Computed values

* Pr2Te4O11 (#15), at the r2SCAN geometry: B3LYP (remark: 4f levels left out) calculated electronic band gap 5.07 eV
* TiOBr (Pmmn), on the r2SCAN+U+rVV10 structure: G₀W₀@r2SCAN+U with spin-orbit coupling calculated electronic band gap 2.07 eV; vs measured: band gap = 2.0 eV (single crystal, transmittance edge)
* rock-salt SrS (Fm-3m): DFT-HSE06 calculated electronic band gap 3.46 eV; vs measured: band gap = 4.32 eV (an indirect gap, at an unstated temperature)
* zinc hexathiohypodiphosphate (#12), at the r2SCAN+rVV10 geometry: r2SCAN0 calculated electronic band gap 4.19 eV; vs measured: optical gap = 3.4 eV
* anhydrous lithium hydroxide (#129): HSE06+D3 calculated electronic band gap 6.29 eV
* BaAl4Se7 (Pc): DFT-HSE06 calculated electronic band gap 3.47 eV
* tetragonal TlS (I4/mcm), on the r2SCAN+rVV10 structure: B3LYP calculated electronic band gap 1.48 eV; vs measured: band gap = 0.9 eV
* disodium hexatitanate (#12), at the r2SCAN geometry: mTASK calculated electronic band gap 4.12 eV; vs measured: band gap = 3.5 eV (powder)
* rock-salt LiBr (Fm-3m): r2SCANh calculated electronic band gap 6.49 eV; vs measured: band gap = 7.95 eV (NaCl structure)
* beta-SrCN2 (R-3m): MS2 calculated electronic band gap 3.30 eV
* Tl2Hg3Se4 (#15), at the r2SCAN+rVV10 geometry: PBEsol with ACBN0's U's calculated electronic band gap 1.35 eV; vs measured: optical gap = 1.57 eV (at an unstated temperature)
* palladium thiophosphate (#164), at the r2SCAN+rVV10 geometry: QSGW calculated electronic band gap 3.26 eV; vs measured: optical gap = 2.2 eV (trigonal, approximate)
* AuTeI (#14), at the r2SCAN+rVV10 geometry: r2SCANh calculated electronic band gap 1.47 eV; vs measured: optical gap = 0.9 eV (approximate value, spectral reflectance)
* rocksalt lanthanum monophosphide (#225): revPBE calculated electronic band gap 0.00 eV
* tetragonal bismuthyl chloride: optB86b-vdW calculated electronic band gap 2.62 eV; vs measured: band gap = 3.2 eV (indirect)
* Li2In2GeS6 (#9), at the r2SCAN geometry: DD-RSH-CAM with spin-orbit coupling calculated electronic band gap 3.89 eV; vs measured: band gap = 3.45 eV (powder)